Calculated properties

At the PET-OMat-S (machine-learned potential) level, Mg2ZnO3 (magnesium zinc oxide) in #164 (-1.6% biaxial strain parallel to (0001)) shows a volume per atom of 9.6 Å³/atom.
According to AM05, a nanosheet of FeCl2 (iron chloride) (with the lattice vectors of MgCl2) has a near-Fermi-level density of states (DOS, window half-width ≈ 0.2 eV) of 1.206 states/eV per atom, a spin polarisation of the electronic states near the Fermi level of -100 % and a largest single-site spin moment (m_max) of 3.590 μB.
According to PBEsol+U, TiWO5 (titanium tungsten oxide) in #38 (biaxially strained by +2.4% in the (010) plane, cell otherwise fixed) (remark: doubtful) has a near-Fermi-level density of states (DOS, window half-width ≈ 0.2 eV) of 0.086 states/eV per atom.
According to DFT (PBEsol), intermetallic AuAgHg2 in #25 (biaxially strained by -2.25% in the (001) plane, cell otherwise fixed) has a mean nearest-neighbour distance of 2.879 Å, a shortest Ag–neighbor distance in the first coordination shell of 2.876 Å and a d_max from Ag to its first coordination shell of 3.019 Å.
According to DFT-LDA, a nanosheet of ordered NbMo0.5W0.5S4 (biaxially strained in plane by -1%) (remark: doubtful: the gap is so narrow that the bands may be crossed or inverted) has a calculated minimum vertical band gap of 0.167 eV.
According to PBE+D3(BJ), HfSeTe in P3m1 (+2% uniaxial strain along [11-20]) has an average lateral strain of -0.357 %.
According to DFT (PBEsol), ZrPtSi (zirconium platinum silicide) in #62 (+2.25% biaxial strain parallel to (001)) has a length of lattice vector a of 6.732 Å, a b of 3.974 Å, a length of lattice vector c of 7.424 Å, a ρ of 10.51 g/cm3, a mean nearest-neighbour distance of 2.577 Å and a shortest Si–neighbor distance in the first coordination shell of 2.484 Å. Experiment gives ZrPtSi (Pnma) a = 6.597, b = 3.902, c = 7.54 Å (295 K, diffraction, on the paper's own axes).
At the HSE06@PBE level, wurtzite CdS (+1% strain applied along the [11-20] axis) shows a calculated Eg of 2.10 eV. In the lab, unstrained CdS (wurtzite, P63mc) shows a band gap of 2.42 eV (at Γ).